DFT (PBE) gives a (110) slab of TiS2 (#122) (5.7 Å thin film) an electron affinity χ of 5.4 eV. DFT (PBE) predicts that a (110) slab of BaFe2S3 (#63) (20.3 Å thin film) (remark: doubtful) has an E_surf of 0.3 J/m^2. revTPSS gives a sheet of Bi2Sb2S3Te3 a computed E_gap of 1.0 eV. DFT (PBE) predicts that the neutral Zr self-interstitial in ZrPtGe2 (#31) (32-atom simulation cell) has an average DOS within approximately ±0.4 eV of the Fermi level of 0.422 states/eV per atom. DFT (PBE) predicts that a (110) slab of RuIr (#123) (5.7 Å thin film) has an average DOS within approximately ±0.2 eV of the Fermi level of 1.442 states/eV per atom. DFT (PBEsol) gives CaC2-type BaO2 a formation enthalpy of -1.9 eV per atom. Experimentally, BaO2 (I4/mmm) has a formation enthalpy of -634.2 kJ/mol (298 K, Kubaschewski thermochemical tables). mBJ predicts that tetragonal Sr2NiMoO6 has a largest on-site spin moment of 1.784 μB. Measurements on Sr2NiMoO6 (I4/m) find an ordered moment of 1.92 μB (for Ni, 2 K, neutron powder diffraction). rVV10 gives an isolated sheet of SnBiSbSe4 (#160) (2 monolayers) an average nearest-neighbor distance ⟨dNN⟩ of 2.942 angstrom, a geometric thickness (center to center of the outermost atoms) of 23.81 angstrom and a mean interlayer d-spacing of 13.20 angstrom. DFT (PBEsol) gives a (001) slab of TiN (12.6 Å thin film) an average DOS within approximately ±0.2 eV of the Fermi level of 0.345 states/eV per atom. DFT (PBEsol) predicts that a (010) slab of Nb2O5 (#59) (13.0 Å thin film) has an ionization potential of 5.6 eV. As measured, Nb2O5 (phase not stated) has an ionisation energy of 7.79 eV. DFT (PBEsol) gives a neutral Hf vacancy (site 2 of 2) in SnHf2SiO8 (#44) (24-atom simulation cell) an average outward movement of the atoms coordinating the defect site of 0.092 angstrom and a largest atomic shift in the host crystal of 0.185 angstrom. DFT (PBE) predicts that a neutral Hf vacancy (6-fold site) in a sheet of Hf3S5Te (27-atom cell) (remark: doubtful: a reported test of magnetic order or of stability may not show what is said of it) has a largest atomic shift in the host crystal of 1.094 angstrom. revPBE predicts that a (010) slab of MoPt2-type VPt2 (#71) (3.8 Å thin film) has an average DOS within approximately ±0.2 eV of the Fermi level of 1.956 states/eV per atom. r2SCAN+D3(BJ) gives a neutral S-on-Sn antisite in HfSnTe3S (Pm) (24-atom cell) (remark: doubtful: the average over energy may be far from the value at the Fermi level itself, and can even change the other way) an average DOS within approximately ±0.4 eV of the Fermi level of 0.233 states/eV per atom. rev-vdW-DF2 gives a neutral Nb vacancy in NbS2 (#194) (24-atom host supercell, Nb-rich regime) (remark: doubtful: it includes the strain energy of another functional's geometry) a defect formation enthalpy ΔHf of 5.5 eV. PET-MAD-S 1.6 (machine-learned potential) gives ZnSnN2 (#29) a mean atomic volume of 14 Å³ per atom. DFT (PBEsol) gives a (11-20) slab of Ga3PAsSb (#156) (8.1 Å thin film) an ionization potential of 4.9 eV. revPBE gives a (100) slab of TiNbGe2Si2 (#5) (8.5 Å thin film) an average DOS within approximately ±0.2 eV of the Fermi level of 0.576 states/eV per atom. DFT (PBE) gives Pd3Zn (#194) a mean atomic volume of 15 Å³ per atom. hybrid DFT (HSE06) predicts that MoTa3O8 (Cm) has a computed E_gap of 0.0 eV. hybrid DFT (HSE06) predicts that an isolated sheet of Sb2Te3 (#166) (3 monolayers) has a computed minimum direct band gap of 0.481 eV. DFT (PBE) gives YTaO4 (#4) an electron effective mass of 1.42 mₑ. HSE06@PBE gives a (010) slab of BiSeI (#62) (4.2 Å thin film) a computed minimum direct band gap of 2.882 eV. As measured, BiSeI (Pnma) has a smallest direct gap of 1.39 eV (film, room-temperature photoluminescence peak). DFT (PBE) predicts that Li4Fe4S4Te3Se (#156) has an average DOS within approximately ±0.4 eV of the Fermi level of 0.792 states/eV per atom and a mixing enthalpy with respect to P3m1 LiFeSSe and P3m1 LiFeSTe of -7.543 meV per atom. DFT-LDA predicts that a (110) slab of MgAg (#221) (4.6 Å thin film) has an average nearest-neighbor distance ⟨dNN⟩ of 2.773 angstrom, a height difference between the highest and lowest nuclei in the film of 2.646 angstrom and a minimum atomic pair distance r_min of 2.773 angstrom. PET-OMat-S (machine-learned potential) gives a (010) slab of In3GaN4 (#8) (3.5 Å thin film) an E_surf of 1.0 J/m^2. PET-OMat-S (machine-learned potential) gives ZrV2W3Si3 (#38) a polycrystalline shear wave velocity of 3.091 km s⁻¹ and a Debye temperature from elastic wave velocities of 415.1 K. DFT (r2SCAN) predicts that CaBAs (#12) has a computed E_gap of 0.0 eV. DFT (PBEsol) gives a (11-20) slab of LuLa (ca. 11 Å thick) a unit cell dimension a of 5.715 angstrom, a unit cell dimension b of 6.137 angstrom, an average nearest-neighbor distance ⟨dNN⟩ of 3.401 angstrom and a geometric thickness (center to center of the outermost atoms) of 9.094 angstrom. PET-OMat-S+D3(BJ) (machine-learned potential) gives TaIrS4 (#31) a mean atomic volume of 19 Å³ per atom. PBE+D3 gives Zn2GaAl3O8 (#166) (remark: doubtful: it includes the strain energy of another functional's geometry) a formation enthalpy of -2.5 eV per atom. rev-vdW-DF2 predicts that a (100) slab of TiIrO4 (#65) (12.7 Å thin film) (remark: doubtful: it includes the strain energy of another functional's geometry) has an E_surf of 1.6 J/m^2.